First-principles data

- Cd3PCl3 (space group Pm): r²SCAN+SOC formation energy from the elements -0.9 eV atom⁻¹
- trigonal AlGa4Sb6Tl (space group P3m1): PET-OMAD-S (machine-learned potential) cell volume per atom 30 Å^3/atom
- LaTiAlGe2 (space group I-4m2): PBEsol lowest zone-centre optic mode frequency (negative when imaginary) 116.4 cm^-1
- SrPbTeO6 (space group P312), +4.5% shear strain between [0001] and [11-20]: r²SCAN0 calculated bandgap energy 4.4 eV
- argutite (germanium(IV) oxide), +4.5% shear strain between [001] and [100]: MACE-MPA-0 (machine-learned potential) (remark: without LO-TO splitting) ω_max(Γ) 777 cm^-1; vs experiment: unstrained GeO2 (rutile, P42/mnm): highest zone-centre phonon 870 cm⁻¹ (single crystal, nonpolarized backscattering Raman)
- hexagonal gallium monosulfide: r²SCAN+D3(BJ) (remark: without LO-TO splitting) ω_max(Γ) 370 cm^-1; vs experiment: highest zone-centre phonon 359 cm⁻¹ (layered hexagonal, Raman spectroscopy)
- monoclinic ordered Pb2CdS1.5Se1.5 (space group C2/m): GLLB-SC hole effective mass (harmonic mean over directions) 0.293 m_e
- trigonal BiHMgRa (space group P3m1): r²SCAN+SOC electron band mass 0.23 m_e